[PBEsol] cotunnite (PbCl2) (Pnma): volume per atom = 25.5 Å³/atom [experimental value: volume = 25.91 Å³/atom (diffraction)]
[PET-OMAD-S (machine-learned potential)] ordered Sn0.5Si0.5O2 (R-3m), at 8 gigapascals: volume per atom = 20.5 Å³/atom
[LDA] ordered HgS0.5Se0.5 (P3m1): volume per atom = 26.6 Å³/atom
[PBE+D3(BJ)] W3PtS8 (P-6m2): volume per atom = 17.7 Å³/atom